Calculated properties

| crystal | space group | case | theory | remark | result | lab value |
|---|---|---|---|---|---|---|
| Sn2PbBi2 | I4/mmm | constrained to the Sn2HgBi2 lattice | r2SCAN meta-GGA | - | calculated band gap 0.00 eV | - |
| alpha-KrF2 | - | under an applied pressure of 4 GPa | r2SCAN+D3(BJ) | - | volume 15.5 Å³ per atom | - |
| CdHgZn2Te4 | Cm | under biaxial strain of +1% in the (001) plane | DFT (PBEsol) | - | strain energy 0.955 meV per atom; average in-plane normal stress (+ tensile, − compressive) 0.606 GPa | - |
| CaPdCl4 | I4/mcm | - | r2SCAN meta-GGA | - | electron effective mass m* 0.70 m0 | - |
| WMo2NbSe8 | P3m1 | - | HSE06+D3(BJ) | - | density of states N(E) averaged over approximately EF ± 0.4 eV 0.176 states/eV per atom | - |
| Ti2TaMoNi2 | P4mm | - | r2SCAN meta-GGA | without LO-TO splitting | top zone-centre optical mode 260 1/cm | - |
| La2FeIr4Ge3 | P-4m2 | - | DFT (PBEsol) | not the ground state | volume 18.0 Å³ per atom | - |
| Pd3Zn | Cmmm | constrained to the Pd3Au lattice | DFT (PBEsol) | - | mean nearest-neighbour distance 2.776 angstrom; mean distance d_avg of the 12 nearest atoms from the Zn site 2.777 angstrom | - |
| InGa5BP7 | R3m | - | evGW0@r2SCAN | - | calculated lowest direct bandgap 0.882 eV | - |
| ordered FeAl1.5Ga0.5 | Fd-3m | - | DFT (PBEsol) | without LO-TO splitting | top zone-centre optical mode 374 1/cm | - |
| CdLa2MnO6 | R-3 | - | rVV10 | - | incompressibility 137 GPa | - |
| Nb3CuFe2 | P4/mmm | - | DFT-LDA | - | net magnetization 0.32 μ_B/atom | - |
| Fe2PdNi5 | Pbam | under biaxial strain of -1% in the (001) plane | DFT (PBEsol) | - | volume 11.1 Å³ per atom | - |
| C18H18Br2N2O2 | P-1 | - | r2SCAN+D3(BJ) | without LO-TO splitting | top zone-centre optical mode 3437 1/cm | - |
| FeIn | P6/mmm | ferromagnetic alignment | r2SCAN+SOC | - | net magnetization 1.16 μ_B/atom | - |
| Be2SnPbAs4 | I-4 | under an applied pressure of 2 GPa | PET-MAD-S 1.6 (machine-learned potential) | - | volume 22.2 Å³ per atom | - |
| Sr2Mg2ZnAu3In4 | Cm | - | r2SCAN meta-GGA | - | In-site bond distance averaged over the first neighbor shell 2.867 angstrom | - |
| SrBi2O4 | C2/m | - | MACE-MPA-0+D3(BJ) (machine-learned potential) | - | volume 18.3 Å³ per atom | - |
| IrTl2PO8 | Cmmm | - | MACE-MPA-0 (machine-learned potential) | without LO-TO splitting | top zone-centre optical mode 698 1/cm | - |
| V4CrMo | Cmmm | - | r2SCAN meta-GGA | - | volume 13.3 Å³ per atom | - |
| BaZnS2O8 | P-3 | - | DFT (PBEsol) | - | electron effective mass m* 0.54 m0 | - |
| MgHf5 | P-62m | - | DFT (PBEsol) | - | ΔHf 0.07 eV per atom | - |
| Li2Ga2Se3Te | C2 | constrained to the Li2Ga2S3Te lattice | DFT (PBEsol) | - | incompressibility 58 GPa | - |
| Al2S3 | Imm2 | - | TASK | - | hole effective mass mh* harmonically averaged over directions 1.165 m0 | - |
| CaSb | P63/mmc | +1.5% biaxial strain in the (0001) plane | DFT (PBEsol) | - | calculated band gap 0.00 eV | - |
| Co4NiAg3 | R-3m | - | EAM (force field) | - | volume 13.6 Å³ per atom | - |
| cubic SrVO3 | - | - | r2SCAN meta-GGA | - | volume 11.3 Å³ per atom | volume = 11.33 Å³/atom (diffraction) |
| monoclinic Pt3Si | - | under biaxial strain of -1% in the (100) plane | HSE06 hybrid DFT | - | density of states N(E) averaged over approximately EF ± 0.2 eV 0.133 states/eV per atom; strain energy 3.246 meV per atom; average in-plane normal stress (+ tensile, − compressive) -3.514 GPa | - |
| Be2HgSSe2 | Cmc21 | - | SevenNet-l3i5 (machine-learned potential) | - | lowest zone-centre optic mode frequency (negative when imaginary) 39.51 1/cm | - |
| Rb5AgO2Te | P4/mmm | - | r2SCAN-L | - | volume 33.9 Å³ per atom | - |
| TiNi2Au | P4/mmm | - | SevenNet-0 (machine-learned potential) | - | Voigt–Reuss–Hill shear modulus 43.95 GPa; isotropic Young's modulus in the Voigt–Reuss–Hill (VRH) scheme 120.3 GPa; c11 211.7 GPa; c12 127.8 GPa; c13 130.2 GPa; c33 174.9 GPa | - |
| Zr5Ni4Al | P4/m | uniaxial strain ∥ [110]: +1.6% | EAM (force field) | - | volume 17.0 Å³ per atom | - |